DFT results

compound; symmetry; system; experimental value; functional; remark; result
cubic Nb₆AlSb; Pm3̄, no. 200; (312) surface plane; -; GGA-PBEsol; -; surface energy σ 2.22 J m-2
triclinic Gd₈Sc₈W₇TeO₄₈; P1, no. 1; -; -; r²SCAN; -; "density 7.10 g/cm3; decomposition energy ΔEd (compound minus competing phases) -9 meV per atom; cohesive energy per atom 6.78 eV per atom"
hexagonal TiNiSb; P6₃mc, no. 186; -; -; r2SCAN+rVV10; -; "shear modulus G 67 GPa; Young's modulus of elasticity 174 GPa"
monoclinic Lu₃BiMo₂O₁₂; P2/c, no. 13; temperature: 300; -; r2SCAN+U; -; "maximum directional κL at 300 K from the r2SCAN+U phonon Boltzmann transport equation 3.29 W/m·K; r2SCAN+U BTE mean phonon thermal conductivity at 300 K neglecting phonon-isotope scattering 3.08 W/m·K; relative weight of four-phonon processes in the scattering of heat-conducting phonons at 300 K (r2SCAN+U Boltzmann transport) 5.5 %; mean free path at which the normalized cumulative κph reaches 0.5 at 300 K in r²SCAN+U BTE calculations 36.2 nm; r2SCAN+U phonon thermal conductivity in the a direction at 300 K from Boltzmann transport theory 3.10 W/m·K; lattice thermal conductivity along the b axis at 300 K (BTE, r2SCAN+U) 3.29 W/m·K"
MgNb2O4; Pmma; -; -; r2SCAN+rVV10 with independent particles and HSE06's gap, at long wavelengths; -; "static birefringence Δn (IPA) 0.981; static refractive index in the independent-particle approximation 2.80"
ilmenite-type LiAsO₃; -; -; volume 9.48 Å³/atom (diffraction); r2SCAN+U; -; volume 9.5 Å³/atom
orthorhombic Cu₂NiO₃; Pmmn, no. 59; -; -; r2SCAN+U; -; magnetic moment per atom 0.00 Bohr magnetons per atom
cubic SbBr₄; Fd3̄m, no. 227; (111) surface plane; -; r2SCAN+rVV10; -; surface energy σ 0.04 J m-2
triclinic Rb₃Ba₂W₂O₈(AsO₄); P1̄, no. 2; -; -; r2SCAN0; -; formation enthalpy -2.43 eV per atom
tetragonal Ta₄CrSi₃; I4/mcm, no. 140; -; -; r²SCAN; -; calculated band gap Eg 0.00 eV
hexagonal La₂AgSi₃; P6̄m2, no. 187; -; -; DFT-LDA; -; magnetic moment per atom 0.00 Bohr magnetons per atom
orthorhombic ZnSb; Pbca, no. 61; -; -; r²SCAN; -; highest principal lattice thermal conductivity (LTC) at 300 K from an r2SCAN phonon BTE calculation 2.74 W/m·K
NSOF7; P1; -; -; a learned potential, harmonic, on a structure that the potential relaxed and DFT didn't; -; "lowest zone-center optical phonon frequency (MLIP, imaginary shown as negative) 31 1/cm; MLIP highest zone-center phonon frequency without the non-analytical correction 1918 1/cm; lowest vibrational wavenumber among modes that double the unit cell (machine-learned force field, negative when imaginary) 13 1/cm; MLIP minimum phonon frequency ω_min (negative if imaginary, otherwise 0) 0 1/cm; highest phonon frequency from a machine-learned interatomic potential 1939 1/cm; mean phonon frequency ⟨ω⟩ (MLIP) 441 1/cm"
orthorhombic TiGeO₄; Cmmm, no. 65; -; -; HSE; -; volume 9.8 Å³/atom
hexagonal NaSc₂ZrO₂N₂; P6₃/mmc, no. 194; -; -; r2SCAN+rVV10; -; "density 4.73 g/cm3; decomposition energy ΔEd (compound minus competing phases) 46 meV per atom; cohesive energy per atom 6.48 eV per atom"
tetragonal InSn; I4₁md, no. 109; -; -; GGA-PBEsol; -; volume 26.7 Å³/atom
monoclinic Sm₂GeO₅; P2₁/c, no. 14; temperature: 300; -; HSE; -; BTE-predicted c-direction phonon thermal conductivity κph at 300 K in HSE06 2.52 W/m·K
monoclinic Zr₂Al₅Si; P2₁/m, no. 11; (001) surface plane; -; r²SCAN; -; vacuum work function 4.06 eV
YScO2(O2); Cm; -; -; the Bethe-Salpeter equation for an X-ray absorption spectrum (on r2SCAN's bands); at one of O's 4 sites; σ_abs at the first O K-edge XAS peak (BSE) 1.64 Mb
Co2GaGe2; P-3m1; -; -; phonons alone in r2SCAN, at 300 K; -; "electronic mean free path ℓ at T = 300 K from r²SCAN, with any spin–orbit coupling correction included 14.3 nm; phonon-limited electrical resistivity at 300 K 12.46 μΩ cm"
La3Ti2Ge4N11; P4bm; -; -; Meep, on r2SCAN with the gap of HSE06; -; metalens zone efficiency at 532 nm 58 %
LiVS2; R3m; -; -; GGA-PBEsol; -; B0 86 GPa
orthorhombic MgSn₂F₆; Pmn2₁, no. 31; -; -; r2SCAN+rVV10; -; "shear modulus G 23 GPa; Young's modulus of elasticity 56 GPa"
tetragonal TiNb₄O₅; P4/mmm, no. 123; -; -; anisotropic Eliashberg theory in PBEsol; -; Tc obtained by solving the anisotropic Eliashberg equations 0.8 K